DFT results

rock-salt ZrN, uniaxial strain ∥ [110]: +1.5%, transverse dimensions constant / DFT (r2SCAN) / D(E) averaged from about 0.2 eV below to about 0.2 eV above E_F 0.330 states/eV per atom / mean magnitude of the group velocity on the Fermi surface 10.24 10⁵ m/s / directionally averaged bare plasma frequency 8.774 eV / ⟨ρλ⟩ (orientational average) 6.781 10⁻¹⁶ Ω m² / strain energy E_s 3.635 meV/atom / uniaxial stress (+ tensile, − compressive) 6.429 GPa; vs measured: ZrN (Fm-3m): plasma energy = 7.35 eV (film, 295 K, Drude-Lorentz fit to published optical spectra)
tetragonal Al1 Cu1 Ni1 (I4mm) / DFT (r2SCAN) / basal-plane resistivity scaling figure of merit (ρ_0λ) 7.208 10⁻¹⁶ Ω m² / ρλ along the c-axis 7.805 10⁻¹⁶ Ω m²
cubic N4 W1 Zr3 (Pm-3m) / DFT-LDA (remark: doubtful: it includes the strain energy of another functional's geometry) / E_form -1.68 eV per atom
trigonal Ga1 In1 N3 Sc1 (P3m1) / DFT (PBE) / lowest optical-branch frequency at the BZ center (negative for an imaginary mode) 113.8 1/cm
trigonal Mg2 N2 Sr1 (P-3m1), -1.6% strain applied along the [11-20] axis / DFT (PBEsol) / a-axis length 3.603 Å / cell parameter along the c axis 6.349 Å / mass density 3.860 g/cm^3 / ⟨d_NN⟩ 2.254 Å / distance from magnesium to the closest atom in its first coordination shell 2.141 Å / distance from magnesium to the furthest atom in its first coordination sphere 2.247 Å; vs measured: unstrained Mg2 N2 Sr1 (P-3m1): a = 3.622, c = 6.359 Å
tetragonal C1 Hf1 N1 Ti1 (P4/mmm) / DFT (PBEsol) / θ_D^el 671.2 K
rhombohedral I1 O3 Rb1 (R3m) / DFT (r2SCAN) / elastic stiffness c33 39.69 GPa / elastic stiffness c44 18.67 GPa / Poisson's ratio (Voigt–Reuss–Hill average) 0.240 / aggregate compressional wave velocity V_P 3.297 km/s / transverse elastic wave velocity in the polycrystal 1.927 km/s / θ_D^el 240.3 K
Heusler TiCu2In / DFT (r2SCAN) / computed bandgap 0.00 eV